{"formula": "Sc3IrO6", "sg": "R-3", "xc": "r2SCANh", "theoretical VBM–CBM gap [eV]": 3.5}
{"formula": "B3 BeTe", "xc": "DD-RSH-CAM with spin-orbit coupling", "theoretical VBM–CBM gap [eV]": 2.6, "lab value": "band gap = 2.8 eV (indirect)"}
{"formula": "Ca12Ga14O33", "sg": "I-4", "xc": "HSE06", "theoretical VBM–CBM gap [eV]": 2.8}
{"formula": "o-CsCu5S3", "xc": "HSE06", "theoretical VBM–CBM gap [eV]": 1.2, "lab value": "band gap = 1.41 eV (UV-vis diffuse reflectance)"}
{"formula": "rhombohedral Na3LuF6 (sodium lutetium fluoride)", "sg": "R3, rhombohedral", "xc": "r2SCAN0", "theoretical VBM–CBM gap [eV]": 9.9}
{"formula": "GeSiTe3", "sg": "P1", "xc": "r2SCAN+rVV10", "theoretical VBM–CBM gap [eV]": 1.2}
{"formula": "tetragonal AgBe2AlTe4 (silver beryllium aluminum telluride)", "sg": "I-4, tetragonal", "xc": "HSE06", "theoretical VBM–CBM gap [eV]": 2.3}
{"formula": "hexagonal LiN2 (lithium nitride)", "sg": "P63/mmc, hexagonal", "xc": "HSE06", "theoretical VBM–CBM gap [eV]": 0.0}